Calculated properties

formula, symmetry, case, theory, calculated band gap [eV], experiment
Li3LaSb2, "P-3m1, #164", on the lattice of Li3LaBi2, LC-ωPBE, 4.21, -
TaInO2, "R-3m, #166", -, r2SCAN, 0.00, -
hexagonal FeGe, -, -1.2% uniaxial strain along [1-100], PBEsol+SOC, 0.00, "unstrained FeGe (hexagonal kagome (CoSn type), P6/mmm): band gap 0 eV (metallic, no gap)"
In4AlPAs4, "I-4m2, #119", -, TASK, 1.29, -